At the HSE06 level, AgBiOSe [P4/nmm] (-3% biaxial strain in the (110) plane) shows an out-of-plane strain ε⊥ for the (110) orientation of 2.154 %. At the MACE-MPA-0 (machine-learned potential) level, O4PbSr2 [#11] shows a formation energy per atom of -2.04 eV atom⁻¹. Measurements on O4PbSr2 (Pbam) find a formation enthalpy of -1565 kJ/mol, or -2.317 eV/atom (powder, 298.15 K, isoperibol solution calorimetry in 6M HCl). At the vdW-DF3-opt2 level, Ag3Bi2K3 [#166] shows a V/N of 31.1 Å³ per atom. At the PBEsol level, In4AlAs5 [R3m] shows a GH of 28.25 GPa, an E_VRH of 72.94 GPa, an elastic stiffness constant C11 of 101.2 GPa, an elastic stiffness constant C12 of 39.59 GPa, an elastic stiffness constant C13 of 33.08 GPa and an elastic stiffness constant C33 of 109.5 GPa.